We ran LDA on the (1 1 0) surface of monoclinic CsMoO₃ (cesium molybdenum oxide) in P2₁/m, #11 (film 8.0 angstroms in thickness) and found that its ionization potential (IP) is 3.5 eV.
When a (1 0 1)-oriented tetragonal intermetallic BaCaPb surface in P4/nmm, #129 (film 17.8 angstroms in thickness) is calculated with HISS, the ionization potential (IP) is 3.9 eV.
We ran TASK on a 2D sheet of monoclinic SnHfSe₃ (tin hafnium selenide) in P2₁/m, #11 (2L) and found that its ionization potential (IP) is 5.0 eV.
When a (0 0 1)-oriented monoclinic ordered Ge₀.₄Si₀.₆ surface in C2/c, #15 (9.3 Å slab, dangling bonds saturated with H) is calculated with WC, the ionization potential (IP) is 4.8 eV.
When a (0 0 1)-oriented tetragonal chromium(II) bromide surface in P4₂/mnm, #136 (film 7.5 angstroms in thickness) is calculated with r2SCAN, the ionization potential (IP) is 5.6 eV.
When a (10-11)-oriented corundum-type vanadium sesquioxide surface in R-3c, #167 (film 7.9 angstroms in thickness) is calculated with HSE06 (remark: doubtful), the ionization potential (IP) is 4.2 eV.
When a (1 0 0)-oriented orthorhombic Cu₂SiSe₃ surface in Cmc2₁, #36 (film 11.5 angstroms in thickness) is calculated with vdW-DF3-opt1, the ionization potential (IP) is 5.0 eV.
We ran HSE06 on the (110) surface of NaNiO2 in P21/c (11.7 Å film) and found that its ionization potential (IP) is 5.0 eV.
We ran HISS on the (101) surface of KGaPo2 in I4/mcm (11.0 Å film) and found that its ionization potential (IP) is 5.1 eV.
We ran HISS on the (1 0 0) surface of tetragonal Fr₂SnI₄ (francium tin iodide) in I4/mmm, #139 (film 12.3 angstroms in thickness) and found that its ionization potential (IP) is 5.2 eV.
We ran vdW-DF2 on the (010) surface of Cd3HgS3Se in Cm (10.4 Å film) and found that its ionization potential (IP) is 6.1 eV.
When the (010) surface of SrN6 in Fddd (14.4 Å film) is calculated with r2SCAN, the ionization potential (IP) is 5.8 eV.
When a 2D sheet of TiMo₂S₅Se is calculated with HSE06 (remark: doubtful), the ionization potential (IP) is 6.4 eV.
When a 2D sheet of hexagonal germanium monosulfide in P6₃mc, #186 (2L) is calculated with rVV10 (remark: doubtful), the ionization potential (IP) is 6.4 eV. As measured, GeS (orthorhombic layered, Pnma) has an ionisation energy of 5.74 eV (XPS).
We ran LDA on a (1 0 0)-oriented monoclinic In₂Ga₂S₅Se surface in C2, #5 (film 18.6 angstroms in thickness) (remark: doubtful: the cells may differ in a second way, such as a distortion that only some of them made, so their differences needn't come from the stated change) and found that its ionization potential (IP) is 6.1 eV.
We ran r2SCAN on a 2D sheet of ordered Hf₀.₆Zr₀.₄Se₂ and found that its ionization potential (IP) is 5.8 eV.
We ran HSE06 on the (0 1 0) surface of monoclinic ScAgF₄ (scandium silver fluoride) in P2₁/c, #14 (film 10.3 angstroms in thickness) and found that its ionization potential (IP) is 7.8 eV.
When a neutral I vacancy defect (next to 1 Ge and 2 Sr) in a sheet of SrGe₂I₆ (27-atom simulation cell) is calculated with GAM (remark: doubtful), the ionization potential (IP) is 4.6 eV.
When the (11-20) surface of SrAlSiH in P3m1 (12.6 Å film) is calculated with r2SCAN+D3(BJ), the ionization potential (IP) is 4.2 eV.
We ran HSE06 on the (100) surface of MgAg2GeSe4 in I-4 (5.9 Å film) and found that its ionization potential (IP) is 6.1 eV.
We ran HSE06 on the (010) surface of Cs2PdS2 in Immm (14.7 Å film) and found that its ionization potential (IP) is 4.3 eV.
When a 2D sheet of monoclinic Hf₂ZrSnS₈ (hafnium zirconium tin sulfide) in C2/m, #12 (3L) is calculated with rVV10, the ionization potential (IP) is 6.6 eV.
When a sheet of Sn2HfSiO6 in R3 (2 layers) is calculated with rVV10 (remark: doubtful), the ionization potential (IP) is 5.0 eV.
We ran LDA on the (100) surface of LaBS3 in P21/m (5.0 Å film) and found that its ionization potential (IP) is 5.9 eV.
We ran PBEsol on the (1 0 0) surface of orthorhombic NaCa₃Bi₂H (sodium calcium bismuth hydride) in Immm, #71 (film 4.6 angstroms in thickness) and found that its ionization potential (IP) is 3.1 eV.
When the (100) surface of BeZn4Se3Te2 in Imm2 (8.1 Å film) is calculated with LDA, the ionization potential (IP) is 5.5 eV.
When the (10-10) surface of hexagonal MgCdZnS₃ (magnesium cadmium zinc sulfide) in P6₃mc, #186 (film 3.4 angstroms in thickness) is calculated with HSE03, the ionization potential (IP) is 5.5 eV.
We ran HSE06 on a film, in (11-20) orientation, of HgBiAs (mercury bismuth arsenide) (around 8 angstroms thick, outermost mercury swapped out for zinc) and found that its ionization potential (IP) is 4.2 eV.
When a sheet of Pt2Se3Te in Pm (1 layer) is calculated with HSE12s (remark: doubtful: this k-mesh is coarse for a metal), the ionization potential (IP) is 5.4 eV.
We ran vdW-DF-C09 on the (1 1 0) surface of cubic RbKMnF₆ (rubidium potassium manganese fluoride) in F-43m, #216 (film 5.9 angstroms in thickness) and found that its ionization potential (IP) is 6.6 eV.
We ran PBEsol on the (1 0 0) surface of orthorhombic Pb₃CdS₄ (lead cadmium sulfide) in Imm2, #44 (film 10.1 angstroms in thickness) and found that its ionization potential (IP) is 5.0 eV.
We ran HSE06 on the (0 1 0) surface of monoclinic Sc₂Ag₂SnS₆ (scandium silver tin sulfide) in C2/m, #12 (film 11.2 angstroms in thickness) and found that its ionization potential (IP) is 5.9 eV.